Benchmark for K2Hg3Ge2Se8 (Aea2)

Volume. Calculations give 28.66 Å³/atom with r²SCAN+rVV10 and 29.99 Å³/atom with r²SCAN. Measurements give 28.50 Å³/atom (diffraction).